Simulation summary

compound, symmetry, case, functional, remark, ΔH_f [eV/atom], expt.
FePt₂Ni, P4/mmm, -, PET-OMat-S (machine-learned potential), -, -0.22, -
LiNiSn2, P-3m1, -, DFT (PBEsol), -, -0.21, -
Au3Cu5Sn8, Pm, -, r²SCAN+SOC, doubtful: it includes the strain energy of another functional's geometry, -0.05, -
ZnSnO₃, C2/m, -, MACE-MPA-0+D3(BJ) (machine-learned potential), -, -1.64, -
WMoRh₃Al₇, P312, -, DFT (PBE), -, -0.37, -
MgSiO₃, Cm, -, DFT (PBE), -, -2.47, "MgSiO3 (enstatite, Pbca): formation enthalpy -1548.9 kJ/mol (298 K)"
WRuGeSi3, P4mm, -, LDA+SOC, doubtful: it includes the strain energy of another functional's geometry, -0.25, -
HgZnS2, P3m1, -, DFT (PBE), doubtful: it includes the strain energy of another functional's geometry, -0.45, -
ScInGa₂O₆, R3, -, DFT (PBEsol), doubtful: it includes the strain energy of another functional's geometry, -2.23, -
TaNiGe₂Si₂, F222, -, DFT (PBE), -, 0.03, -
Ta2N2PBr, Pc, -, r²SCAN+rVV10, doubtful: it includes the strain energy of another functional's geometry, -0.81, -
Ag3PbP7, P21/m, -, SCAN, doubtful: it includes the strain energy of another functional's geometry, -0.04, -
YTaO₄, C2/m, -, MACE-MPA-0 (machine-learned potential), -, -3.37, "YTaO4 (M' monoclinic, P2/c): formation enthalpy -2067 kJ/mol (powder, 298 K, oxide melt solution calorimetry with literature oxide enthalpies)"
β-Ti₃Au, -, -, LAK, -, -0.29, -
Mg2PdZn, P4/mmm, -, DFT (PBEsol), -, -0.42, -
Sc₂GaAl₂As₅, Imm2, -, SevenNet-0 (machine-learned potential), -, -0.63, -
Ni₂PF, R-3m, -, DFT (PBEsol), -, -0.70, -
cotunnite-type MgH₂, -, -, DFT (r2SCAN), -, -0.17, MgH2 (P42/mnm): formation enthalpy -75.3 kJ/mol (298.15 K)
BaGeO₂S, P4/mmm, -, DFT (PBEsol), -, -1.50, -
ZrRuCo₅Ge₆, Cmm2, -, DFT (PBEsol), -, -0.37, -
NbTiSi₄, Amm2, -, DFT (PBE), -, -0.49, -
InGaNSb, Pmm2, -, DFT (PBEsol), -, 0.07, -
GeTiSe4, Cmmm, -, DFT (LDA), doubtful: it includes the strain energy of another functional's geometry, -0.45, -
ordered Sc₀.₅Al₀.₅N, R-3m, "ordering with R-3m symmetry, 38% of pairs unlike", DFT (r2SCAN), -, -1.76, -
BaAl₂SnO₆, R32, -, SevenNet-l3i5+D3(BJ) (machine-learned potential), -, -2.42, -
Hg₃SiO₅, P4/nmm, -, DFT (PBE), -, -1.03, -
SnZr2GeO8, P-4m2, -, MACE-MPA-0 (machine-learned potential), -, -2.48, -
NaAg₇O₄, R-3m, -, MACE-MPA-0 (machine-learned potential), -, -0.33, -
SiZr₃O₈, Pmm2, -, DFT (PBE), -, -3.00, -
Ga₄NPAs₂, I-4, -, DFT (PBEsol), -, -0.30, -
GaB₃N₃As, Pmm2, -, r²SCAN+D3(BJ), -, -0.25, -
Al4PAs2Sb, Pm, -, MACE-MPA-0 (machine-learned potential), -, -0.41, -